DFT results

HSE06 gives ordered Mg0.6Zn0.2Cd0.2 [Imm2] (at 2 GPa) a DOS within ~0.2 eV of E_F of 0.254 states/eV per atom.
PET-OMAD-S (machine-learned potential) gives In3Al4Sb7 [R3m] a bulk modulus K of 46 GPa.
AM05 gives AgCuPt [I4mm] (remark: doubtful) a Fermi-surface average of v_F of 8.064 10⁵ m/s.
HSE06 gives Ag2SbSc [P4/mmm] a theoretical band gap of 0.0 eV.
rVV10 predicts that AsCa2PS6 [R3] (+1% biaxial strain in the (0001) plane) (remark: without LO-TO splitting) has a highest-frequency Γ mode without LO–TO splitting of 527 cm-1.
LDA gives AlSi2Y2 [Immm] a volume of 19 Å^3/atom. Experimentally, it has a volume of 20.17 Å³/atom (diffraction).
HSE06 gives ordered MgS0.2Se0.8 [R3m] a volume of 26 Å^3/atom.
HSE06 gives As2B4PSb [Pmm2] (+1% biaxial strain in the (100) plane, other dimensions held) a theoretical lowest direct bandgap of 1.374 eV.
mBEEF predicts that CsGaH6LiRb [P3m1] has a CBM effective mass of 0.44 m_e.
HSE06 gives BaB2HfO6 [R-3] (-1% uniaxial strain along [11-20]) a volume of 13 Å^3/atom. Experiment gives unstrained BaB2HfO6 (R3c) a volume of 13.00 Å³/atom (295 K, diffraction).
WC gives ScMn5 [F-43m] (remark: not the ground state; doubtful: it includes the strain energy of another functional's geometry) a heat of formation of 0.6 eV per atom.
TM gives C2NaPtRb [P3m1] a heat of formation of 0.1 eV per atom.
PBEsol gives RuN2 [Pnnm] a volume of 9 Å^3/atom.
r2SCAN gives ordered Ga0.5Al0.5Sb [P2/m] a mass density of 4.761 g/cm^3, an average nearest-neighbor distance ⟨d_NN⟩ of 2.602 Å, a length of lattice vector a of 7.559 Å, a unit cell dimension b of 4.371 Å, a lattice constant c of 7.609 Å and a conventional unit cell angle β of 109.3 °.
r²SCAN+SOC predicts that BaCaGe2Zn2 [P-3m1] (on the lattice of BaCaZn2Sn2) has a DOS within ~0.2 eV of E_F of 0.069 states/eV per atom.
HSE06 predicts that Ga2Li2S3Se [C2] has a heat of formation of -1.1 eV per atom.